Calculated properties

| Crystal | Space group | System | Method | Remark | Result | observed |
|---|---|---|---|---|---|---|
| orthorhombic ordered W<sub>0.5</sub>Mo<sub>0.5</sub>S<sub>2</sub> | Pmma | at p = 4 GPa | PBE+D3(BJ) | - | longest S bond length in the first coordination shell 2.394 Å; volume change -5.794 % | - |
| tetragonal Pb<sub>3</sub>ZrHf<sub>2</sub>O<sub>9</sub> | P4/mmm | - | SevenNet-0 (machine-learned potential) | - | cell volume per atom 14.5 A^3/atom | - |
| orthorhombic Fe<sub>7</sub>Pt<sub>8</sub>Ni | Cmmm | -2% (001) biaxial strain | EAM (force field) | - | E<sub>strained</sub> − E<sub>unstrained</sub> 9.034 meV atom⁻¹; average in-plane normal stress (+ tensile, − compressive) -5.566 GPa | - |
| Ga2NP | P3m1 | -1.5% biaxial strain in the (0001) plane | DFT (PBE) | - | ε<sub>zz</sub> (z normal to the (0001) plane) 0.694 % | - |
| tetragonal Pb<sub>2</sub>TiNbO<sub>6</sub> | P4/mmm | under uniaxial strain of -4.5% in the [110] direction, other dimensions fixed | PW91 | - | electronic density of states near the Fermi level (within about 0.2 eV) 0.236 states/eV per atom; uniaxial stress (+ tensile, − compressive) -13.93 GPa | - |
| trigonal Ba<sub>2</sub>SrSn<sub>3</sub>O<sub>9</sub> | P-3m1 | - | DFT (PBE) | - | calculated E<sub>g</sub> 0.53 eV | - |
| orthorhombic InVO<sub>3</sub> | Pnma | cell parameters taken from InCrO<sub>3</sub> | DFT (PBEsol) | - | electronic density of states near the Fermi level (within about 0.4 eV) 0.486 states/eV per atom; degree of spin polarisation around E<sub>F</sub> 93.62 %; highest spin moment of any atom 1.414 μ_B | - |
| tetragonal NiCoPt<sub>6</sub> | P4mm | - | DFT (PBEsol) | not the ground state | D<sub>calc</sub> 19.09 g/cm3; average nearest-neighbor distance 2.702 Å; unit-cell parameter a 3.824 Å; cell parameter along the c axis 7.660 Å; ⟨d<sub>NN</sub>⟩ (Ni site, 12-fold coordination) 2.708 Å | - |
| orthorhombic ordered Ge<sub>0.5</sub>Si<sub>0.5</sub>O<sub>2</sub> | Cmmm | shear strain of +1.12% between the [001] and [100] directions | DFT (r2SCAN) | without LO-TO splitting | highest-frequency Γ mode without LO–TO splitting 906 cm^-1 | - |
| tetragonal ordered In<sub>0.2</sub>Ga<sub>0.8</sub>P | I-4 | cell parameters taken from InGa<sub>4</sub>As<sub>5</sub> | DFT (PBEsol) | - | average nearest-neighbor distance 2.467 Å; ⟨d<sub>NN</sub>⟩ (P site, 4-fold coordination) 2.490 Å | - |
| Hf2NbTiO8 | P-42m | +1.6% uniaxial strain along [001], other dimensions held | DFT (PBE) | - | highest spin moment of any atom 0.739 μ_B; E<sub>strained</sub> − E<sub>unstrained</sub> 3.454 meV atom⁻¹; uniaxial stress (+ tensile, − compressive) 6.919 GPa | - |
| In3P2As | P3m1 | - | DFT (LDA) | without LO-TO splitting | highest-frequency Γ mode without LO–TO splitting 328 cm^-1 | - |
| trigonal PbSi<sub>7</sub>C<sub>4</sub>Ge<sub>4</sub> | P3m1 | - | DFT (LDA) | - | electronic density of states near the Fermi level (within about 0.4 eV) 0.257 states/eV per atom | - |
| rhombohedral ZrTaW<sub>2</sub>Mo<sub>4</sub> | R-3m | - | PET-OMat-S (machine-learned potential) | - | cell volume per atom 16.7 A^3/atom | - |
| bismuth trisulfide | - | nanosheet | SCAN | - | conduction band minimum below the vacuum level 5.30 eV | - |
| rhombohedral FeCoSi<sub>4</sub> | R-3m | - | DFT (PBEsol) | - | electronic density of states near the Fermi level (within about 0.2 eV) 0.601 states/eV per atom | - |
| hexagonal KZnInH<sub>6</sub> | P-6m2 | - | DFT (PBEsol) | - | D<sub>calc</sub> 2.795 g/cm3; average nearest-neighbor distance 1.804 Å; unit-cell parameter a 5.867 Å; cell parameter along the c axis 4.491 Å; ⟨d<sub>NN</sub>⟩ (In site, 3-fold coordination) 1.729 Å | - |
| trigonal tellurium | P3<sub>2</sub>21 | - | r2SCAN+rVV10 | - | cell volume per atom 34.4 A^3/atom | volume 33.77 Å³/atom (diffraction) |
| cubic BZO | - | at p = 4 GPa | DFT (LDA) | - | cell volume per atom 14.1 A^3/atom | BaZrO3 (Pm-3m) at ambient pressure: volume 14.73 Å³/atom (diffraction) |
| AgCl | P63mc | - | DFT (PBE) | - | cell volume per atom 27.7 A^3/atom | AgCl (Fm-3m): volume 21.33 Å³/atom (diffraction) |
| tetragonal ordered GaP<sub>0.8</sub>As<sub>0.2</sub> | I-4 | - | PBE+D3 | - | E<sub>form</sub> -0.42 eV/atom | - |
| orthorhombic ordered In<sub>0.5</sub>Ga<sub>0.5</sub>Se<sub>0.25</sub>Te<sub>0.75</sub> | Fmm2 | -1.5% (100) biaxial strain | hybrid DFT (HSE06) | - | calculated E<sub>g</sub>^dir 0.817 eV | - |
| CuAu-ordered Ga<sub>0.5</sub>Al<sub>0.5</sub>As | - | -1% (001) biaxial strain | SCAN | - | cell volume per atom 22.6 A^3/atom | - |
| rhombohedral ordered In<sub>0.25</sub>Ga<sub>0.5</sub>Al<sub>0.25</sub>Sb | R3m | +3% uniaxial deformation along [0001] | DFT (PBEsol) | - | E<sub>strained</sub> − E<sub>unstrained</sub> 7.038 meV atom⁻¹; uniaxial stress (+ tensile, − compressive) 2.523 GPa | - |